{"compound": "O6SbScZn2", "space_group": "R3, #146", "system": "Va_{Sc}^{×}, 40-atom simulation cell", "method": "SCAN0", "calculated largest energy gap near the Fermi level [eV]": 2.861, "calculated energy separation between the highest filled and lowest empty states [eV]": 1.306, "M_tot per cell [Bohr magnetons]": 3, "highest spin magnetic moment among all atomic sites [Bohr magnetons]": 0.533}
{"compound": "paraelectric PS3Sn", "system": "Se_{P}, 1 out of 8", "method": "DFT-PBEsol", "calculated largest energy gap near the Fermi level [eV]": 1.042, "calculated energy separation between the highest filled and lowest empty states [eV]": 0.125}
{"compound": "SrNb2O6", "space_group": "C2/m", "system": "S substituting for O (site 1 of 3), 1 in 18", "observed": "undoped SrNb2O6 (P21/c): band gap = 4.18 eV (powder, UV-vis diffuse reflectance absorption edge)", "method": "DFT (LDA)", "calculated largest energy gap near the Fermi level [eV]": 2.539, "calculated energy separation between the highest filled and lowest empty states [eV]": 2.539}
{"compound": "Ag2S2SnTe2Zn", "space_group": "Fmm2, #42", "method": "DFT-HSE06", "calculated largest energy gap near the Fermi level [eV]": 0.276, "calculated energy separation between the highest filled and lowest empty states [eV]": 0.276}